DFT results

C1 O5 Te1 (No. 2)
functional: r²SCAN+rVV10
calculated bandgap: 1.09 eV

In1 Rb1 Te2 (No. 15)
functional: HSE06
calculated bandgap: 2.21 eV

chalcopyrite ZnGeP2
functional: HSE06 with spin-orbit coupling
calculated bandgap: 1.87 eV
experimental value: band gap = 2.0 eV (single crystal, absorption edge and electroreflectance)

VSb2 (I4/mcm), no spin
functional: r²SCAN
calculated bandgap: 0.00 eV

As2 Ca1 O6 (No. 162)
functional: r²SCAN+rVV10
calculated bandgap: 4.52 eV

AgZn2F6 (P21/c)
functional: r²SCAN
calculated bandgap: 0.88 eV

Al1 As1 Cd2 S2 (No. 160)
functional: HSE06
calculated bandgap: 1.53 eV

Ga3 H4 K4 Mn1 O12 (No. 81)
functional: HSE06
calculated bandgap: 1.88 eV

O4 Si1 V2 (No. 51)
functional: r²SCAN+U
calculated bandgap: 1.98 eV

Be1 N4 V3 (No. 186)
functional: r²SCAN
calculated bandgap: 0.00 eV

Cu2 Ni1 S5 W1 (No. 72)
functional: HSE06+D3
calculated bandgap: 1.71 eV

Li2 O6 Ru1 Ta1 (No. 7)
functional: HSE06
calculated bandgap: 1.76 eV